S2Se2SnZr (P3m1, No. 156), +2% uniaxial strain along [1-100] by PBE+D3(BJ) => theoretical minimum direct energy gap 1.097 eV
MgCdZn2O4 (P-42m) by PBE0@PBE => theoretical minimum direct energy gap 3.030 eV
AlO3Sc (R32, No. 155), +0.75% biaxial strain in the (10-10) plane by HSE06 (remark: doubtful: the step to a band edge, which was taken from another method's bands, may not hold here) => theoretical minimum direct energy gap 6.415 eV
AlB3P4 (Imm2, No. 44) by r2SCAN+D3(BJ) => theoretical minimum direct energy gap 1.174 eV
Ni2In-type Rb2S by PBEsol => theoretical minimum direct energy gap 2.057 eV
monoclinic InSe (C2/m) by GW (G0W0@PBE) => theoretical minimum direct energy gap 1.520 eV; vs measured: InSe (layered): smallest direct gap = 1.42 eV (optical)
CsInMo2O8 (P-3m1, No. 164) by HSE06@PBE => theoretical minimum direct energy gap 6.006 eV
calcite-type CCdO3 by PBEsol => theoretical minimum direct energy gap 3.464 eV
hexagonal CdTe by PBE => theoretical minimum direct energy gap 0.643 eV; vs measured: CdTe (P63mc): band gap = 1.47 eV (film, UV-Vis absorption)
rock-salt RbH (Fm-3m), -2% biaxial strain in the (001) plane by HSE06 => theoretical minimum direct energy gap 3.899 eV; vs measured: unstrained RbH (Fm-3m): band gap = 4.91 eV (powder, optical transmission)
alpha-quartz SiO2 (P3221), +1.6% biaxial strain in the (0001) plane by PBEsol => theoretical minimum direct energy gap 6.042 eV; vs measured: unstrained SiO2 (P42/mnm): optical gap = 8.75 eV (single crystal, 290 K, optical absorption threshold)
GeOP4SeSi3 (P1, No. 1) by PBEsol0 => theoretical minimum direct energy gap 2.546 eV